Compound	Space group	Case	measured	Theory	Computed band gap [eV]
Au5Ag	P-62m	(10-10) surface, 4.3 Å film	-	HSE06 hybrid DFT	0.00
Nb4WSi3	I4/mcm	(100) surface, 9.9 Å film	-	HSE06 hybrid DFT	0.00
MgZn₂S₂Te	Imm2	(100) surface plane, 6.0 Å film	-	r2SCAN meta-GGA	2.07
FeMo₅Co	Amm2	-	-	r2SCAN meta-GGA	0.00
Cu₃Si	P6₃/mmc	(0001) surface plane, 8.1 Å film	-	PBEsol+D3(BJ)-ATM	0.00
Li₃In₂	R-3m	-	-	r2SCAN meta-GGA	0.00
Cs₂LiCrBr₆	P-3m1	(10-10) surface plane, 19.3 Å film	-	HSE06 hybrid DFT	2.87
Nb₈Rh	I4/mmm	(110) surface plane, 6.8 Å film	-	DFT (PBEsol)	0.00
Mo2STe3	C2/m	sheet, 2 layers	-	HSE06 hybrid DFT	1.09
L21 ZrNi₂Ga	-	(110) surface plane, 4.3 Å film	bulk ZrNi2Ga (Fm-3m): band gap 0 eV (a metal, no gap)	PBEsol+DMFT	0.00
W2Mo2Co	Cm	(010) surface, 4.7 Å film	-	HISS	0.00
Ba2Sr2Zn	I4/mmm	(101) surface, 12.1 Å film	-	r²SCAN+SOC	0.00
CaAg₃In	I4mm	(100) surface plane, 8.2 Å film	-	r²SCAN+SOC	0.00
ordered CaLaAl₀.₅Ga₀.₅S₄	Pm	-	-	HSE06 hybrid DFT	2.48
CoGaGe	-	(110) film, about 10 Å thick (on the ordered crystal's own axes)	-	HSEsol	0.00
ordered Sc₀.₂₅Ga₀.₂₅Al₀.₂₅In₀.₂₅N	Pm	-	-	HSE06 hybrid DFT	2.95
BiSbTe₃	P2₁/m	atomically thin sheet, 2 layers	-	HSE06@PBE	0.87
Zn₃Se₂S	I-4m2	-	-	GW (G₀W₀@r²SCAN)	2.85
ordered Mg₂PtIn₀.₅Al₀.₅	P-6m2	-	-	HSE06 hybrid DFT	0.00
CsCuF₃	I4/mcm	-	-	MS2	0.00
RbScPo₂	R-3m	-	-	HSE06 hybrid DFT	1.38
BaMgAu₂Zn	I-4m2	(100) surface plane, 8.7 Å film	-	r²SCAN+SOC	0.00
SrPb₂I₆	C2/m	-	-	r²SCAN+rVV10	2.68
K2TcCl6	-	(111) film, about 11 Å thick, with Ag for the outermost K	-	HSE06 hybrid DFT	0.00
Pb₃CdS₄	Imm2	-	-	r2SCAN meta-GGA	1.33
FeBi₂F₈	C2/m	(110) surface plane, 11.5 Å film	-	PBEsol+DMFT	3.41
LiSrZnF₆	P312	-	-	HSE06 hybrid DFT	0.00
YFe₄Si₂	P4₂/mnm	(100) surface plane, 7.0 Å film	-	HISS	0.00
MnIr₂Al₄	R-3m	(0001) surface plane, 6.7 Å film	-	MVS	0.00
Ti₆C₂N	P4₂/mnm	(100) surface plane, 5.0 Å film	-	HSE06 hybrid DFT	0.00
C40 VSi₂	-	(11-20) surface plane, 9.8 Å film	bulk VSi2 (P6222): band gap 0 eV (a metal, no gap)	DFT (PBEsol)	0.00
HfTi2O	Cmmm	(100) surface, 11.4 Å film	-	HSE06 hybrid DFT	0.00